DFT results

Within DFT-HSE06, potassium lanthanum tungstate (KLaW2O8) (space group I-4) is found to have a theoretical electronic band gap of 5.63 eV. Sr4Ni11O25 (strontium nickel oxide) (space group P-1) was studied in r2SCAN+rVV10, where its theoretical electronic band gap equals 0.73 eV. NaTaB2O6 (space group Pmn21) was studied in DFT-HSE06, where its theoretical electronic band gap equals 5.48 eV. NaAg3Bi2O6 (sodium silver bismuth oxide) (space group P6322) was studied in evGW0, where its theoretical electronic band gap equals 2.41 eV. Mo2GeB2 (space group Cmcm) was studied in DFT-r2SCAN, where its theoretical electronic band gap equals 0.00 eV. Within DFT-r2SCAN, BiBe2F7 (bismuth beryllium fluoride) (space group C2/m) is found to have a theoretical electronic band gap of 6.21 eV. Within DFT-r2SCAN, Ti2H5 (titanium hydride) (space group P4/mmm) is found to have a theoretical electronic band gap of 0.00 eV. Mn6Sb2Se3 (space group R3m) was studied in DFT-HSE06, where its theoretical electronic band gap equals 0.00 eV. Within DD-r2SCANH with spin-orbit coupling, corundum-type Mg4Ta2O9 (space group P-3c1) is found to have a theoretical electronic band gap of 7.29 eV. CaSiN2 (space group P3121) was studied in r2SCANh, where its theoretical electronic band gap equals 4.75 eV. In experiments on CaSiN2 (Pbca), the optical gap is 4.5 eV (at an unstated temperature, by diffuse reflectance). Within DFT-PBE, tetragonal TaRu is found to have a theoretical electronic band gap of 0.00 eV. AcCuMgSe3 (actinium copper magnesium selenide) (space group Cmcm) was studied in DFT-HSE06, where its theoretical electronic band gap equals 2.01 eV. Within DFT-HSE06, Li4CuCl5 (space group P2/m) is found to have a theoretical electronic band gap of 4.39 eV. Within HSE06+D3, niobium pentabromide (NbBr5) (space group P-1) is found to have a theoretical electronic band gap of 2.44 eV. In the lab, NbBr5 (phase not stated) shows a band gap of 2.0 eV. Within DFT-HSE06, CaCu2S2 (calcium copper sulfide) (space group P-3m1) is found to have a theoretical electronic band gap of 1.49 eV. SiAs2O5 (space group P-421m) was studied in DFT-HSE06, where its theoretical electronic band gap equals 4.74 eV. Rb2SnSb2 (rubidium tin antimonide) (space group Ibam) was studied in G0W0 with spin-orbit coupling, where its theoretical electronic band gap equals 1.48 eV. CsRb3AuCl3 (space group Pm-3m) was studied in r2SCAN+rVV10, where its theoretical electronic band gap equals 3.83 eV. CaRu4B4 (calcium ruthenium boride) (space group P42/n) was studied in DFT-PBE, where its theoretical electronic band gap equals 0.00 eV. Within an optimally tuned hybrid, lithium beryllium phosphate (LiBePO4) (space group I-4) is found to have a theoretical electronic band gap of 10.85 eV. Within DFT-HSE06, lead bismuth oxybromide (PbBiO2Br) (space group I4mm) is found to have a theoretical electronic band gap of 2.63 eV. In experiments on PbBiO2Br (alloy, I4/mmm), the band gap is 2.47 eV (optical absorption edge). Within DFT-r2SCAN, NaBSe2 (space group Pmna) is found to have a theoretical electronic band gap of 2.69 eV. Cs4Pb9 intermetallic (space group R32) was studied in DFT-HSE06, where its theoretical electronic band gap equals 0.96 eV. ZnSc2S4 thiospinel was studied in DD-r2SCANH with spin-orbit coupling, where its theoretical electronic band gap equals 1.82 eV. In experiments on ZnSc2S4 (Fd-3m), the band gap is 2.07 eV (powder, diffuse reflectance). Within DFT-HSE06, zinc oxide (ZnO) is found to have a theoretical electronic band gap of 2.51 eV. Experiment gives it a band gap of 3.3 eV (298 K). LiLuO2 (space group R-3m) was studied in PBE0, where its theoretical electronic band gap equals 6.85 eV. Within DFT-HSE06, CuGaSi2As4 (space group I-42m) is found to have a theoretical electronic band gap of 0.60 eV. CoPtF6 (cobalt platinum fluoride) (space group R-3) was studied in DFT-HSE06, where its theoretical electronic band gap equals 3.69 eV. Within DFT-r2SCAN, LiClO4·H2O (space group C2/c) is found to have a theoretical electronic band gap of 6.70 eV. Within DFT-PBE, NpPdSb (neptunium palladium antimonide) (space group P63mc) is found to have a theoretical electronic band gap of 0.00 eV. Within r2SCAN+rVV10, SbClF8 (space group P-1) is found to have a theoretical electronic band gap of 3.84 eV. Within DFT-r2SCAN, La2Ti4O11 (lanthanum titanium oxide) (space group C2/m) is found to have a theoretical electronic band gap of 2.64 eV.